Simulation summary

HfSTe (space group P3m1)
functional: PBE+D3(BJ)
length of lattice vector a: 3.738 Å
cell length c: 6.242 Å

Ta (space group Im-3m)
functional: DFT (PBEsol)
length of lattice vector a: 3.283 Å
mass per unit volume: 16.99 g/cc
average nearest-neighbour interatomic distance: 2.843 Å
shortest interatomic distance d<sub>min</sub>: 2.843 Å
expt.: a = 3.3 Å (bcc, 298 K), density 16.6 g/cm³ (cubic)

ordered TaWGe<sub>0.5</sub>Si<sub>3.5</sub> (space group Cm)
functional: r2SCAN meta-GGA
length of lattice vector a: 8.008 Å
lattice parameter b: 4.607 Å
cell length c: 9.191 Å

AuBe5-type HfNi<sub>5</sub>, Au substituting for Ni (16-fold site), substitution level 1/20
functional: DFT (PBEsol)
length of lattice vector a: 6.615 Å
average of the 16 shortest interatomic distances from the doping site: 2.804 Å
volumetric strain based on volume per atom: 1.651 %

NbMnC (space group Pnc2), B substituting for C (next to 2 Mn and 4 Nb), substitution level 1/8
functional: DFT (PBEsol)
length of lattice vector a: 5.129 Å
lattice parameter b: 4.609 Å
cell length c: 5.919 Å
average of the 6 shortest interatomic distances from the doping site: 2.125 Å
volumetric strain based on volume per atom: 0.427 %

InGa2AlO6 (space group R3), Sn substituting for In, 1 in 4
functional: DFT (PBEsol)
length of lattice vector a: 5.107 Å
cell length c: 13.51 Å
average of the 6 shortest interatomic distances from the doping site: 2.162 Å
volumetric strain based on volume per atom: 0.945 %

Mg<sub>3</sub>Zn<sub>3</sub>S<sub>5</sub>Se (space group P3m1), Ga substituting for Zn (site 1 of 3), substitution level 1/12
functional: DFT (PBEsol)
length of lattice vector a: 3.939 Å
cell length c: 19.28 Å
average of the 4 shortest interatomic distances from the doping site: 2.442 Å
volumetric strain based on volume per atom: 0.893 %

orthorhombic Ba<sub>2</sub>In<sub>2</sub>O<sub>5</sub>
functional: DFT (PBE)
length of lattice vector a: 16.89 Å
lattice parameter b: 6.240 Å
cell length c: 6.061 Å
mass per unit volume: 6.077 g/cc
average nearest-neighbour interatomic distance: 2.244 Å
average bond length from Ba to its 7 closest atoms: 2.815 Å
expt.: a = 16.754, b = 6.105, c = 5.973 Å (diffraction, on the paper's own axes)

Cu<sub>2</sub>SeBr (space group R3m), Cl substituting for Br, substitution level 1/7
functional: DFT (PBEsol)
length of lattice vector a: 3.840 Å
cell length c: 19.47 Å
average of the 4 shortest interatomic distances from the doping site: 2.357 Å
volumetric strain based on volume per atom: -1.044 %

β-Si<sub>3</sub>N<sub>4</sub>, Ga substituting for Si, substitution level 1/12
functional: DFT (PBEsol)
length of lattice vector a: 7.700 Å
cell length c: 2.929 Å
average of the 4 shortest interatomic distances from the doping site: 1.871 Å
volumetric strain based on volume per atom: 2.195 %

TiNbAl6 (space group Cmmm), V substituting for Nb, 1 in 4
functional: DFT (PBEsol)
length of lattice vector a: 5.380 Å
lattice parameter b: 8.531 Å
cell length c: 5.380 Å
average of the 12 shortest interatomic distances from the doping site: 2.775 Å
volumetric strain based on volume per atom: -1.002 %

RhCd<sub>2</sub> (space group P4/mmm), ε<sub>biaxial</sub> = -0.8%, strain plane (001)
functional: DFT (PBEsol)
length of lattice vector a: 4.480 Å
cell length c: 3.017 Å

Se (space group Pm-3m)
functional: DFT (PBEsol)
length of lattice vector a: 2.787 Å
mass per unit volume: 6.060 g/cc
average nearest-neighbour interatomic distance: 2.787 Å
average bond length from Se to its 6 closest atoms: 2.787 Å
expt.: Se (phase not stated): density 4.79 g/cm³ (at STP)

Zr5CN4 (space group R-3m), Hf substituting for Zr (site 3 of 3), 20% Hf
functional: DFT (PBEsol)
length of lattice vector a: 3.229 Å
cell length c: 39.55 Å
average of the 6 shortest interatomic distances from the doping site: 2.275 Å
volumetric strain based on volume per atom: -0.857 %

monoclinic HfO2 (space group P21/c), H substituting for O (3-fold site), 1 in 16
functional: DFT (PBE)
length of lattice vector a: 5.138 Å
lattice parameter b: 5.191 Å
cell length c: 5.325 Å
average of the 3 shortest interatomic distances from the doping site: 2.121 Å
volumetric strain based on volume per atom: -0.509 %

Cu<sub>2</sub>Sb (space group P4/nmm), Ge substituting for Sb, substitution level 1/8
functional: r2SCAN meta-GGA
length of lattice vector a: 3.969 Å
cell length c: 6.035 Å
average of the 9 shortest interatomic distances from the doping site: 2.652 Å
volumetric strain based on volume per atom: -1.896 %

WHfSe<sub>2</sub>Te<sub>2</sub> (space group P-6m2), Sb substituting for Te, substitution level 1/8
functional: r²SCAN+D3(BJ)
remark: doubtful: the cell's symmetry or starting geometry may have kept it from a lower structure
length of lattice vector a: 3.401 Å
cell length c: 14.32 Å
average of the 3 shortest interatomic distances from the doping site: 2.992 Å
volumetric strain based on volume per atom: -3.532 %

Ru<sub>2</sub>GaBi (space group P2<sub>1</sub>)
functional: DFT (PBEsol)
length of lattice vector a: 5.066 Å
lattice parameter b: 5.117 Å
cell length c: 5.070 Å
mass per unit volume: 12.15 g/cc
average nearest-neighbour interatomic distance: 2.573 Å
angle between the a and c axes of the conventional cell: 91.35 °

La2Hf3CN4 (space group R-3m), O substituting for N (site 2 of 2), 8.33% O
functional: DFT (PBEsol)
length of lattice vector a: 3.298 Å
cell length c: 43.16 Å
average of the 3 shortest interatomic distances from the doping site: 2.292 Å
volumetric strain based on volume per atom: -0.208 %

HfZrO4 (space group I-4m2), Y substituting for Zr, 20% Y
functional: r2SCAN meta-GGA
length of lattice vector a: 4.031 Å
cell length c: 10.69 Å
average of the 6 shortest interatomic distances from the doping site: 2.237 Å
volumetric strain based on volume per atom: 2.084 %

InGa<sub>2</sub>Al<sub>3</sub>Sb<sub>6</sub> (space group P3m1)
functional: DFT (PBE)
length of lattice vector a: 4.450 Å
cell length c: 21.83 Å

ordered Mg<sub>0.4</sub>Zn<sub>0.6</sub>O (space group Imm2), Ga substituting for Zn (site 2 of 2), substitution level 1/9
functional: DFT (PBEsol)
length of lattice vector a: 3.240 Å
lattice parameter b: 16.11 Å
cell length c: 4.582 Å
average of the 4 shortest interatomic distances from the doping site: 1.892 Å
volumetric strain based on volume per atom: 0.848 %

Mg<sub>2</sub>ZrO<sub>4</sub> (space group Imma)
functional: DFT (PBEsol)
length of lattice vector a: 6.047 Å
lattice parameter b: 6.306 Å
cell length c: 8.653 Å

TaMoS<sub>4</sub> (space group P-6m2), As substituting for S (next to 3 Ta), dopant: As, 6.25%
functional: PBE+D3(BJ)
length of lattice vector a: 3.219 Å
cell length c: 12.11 Å
average of the 3 shortest interatomic distances from the doping site: 2.639 Å
volumetric strain based on volume per atom: 0.370 %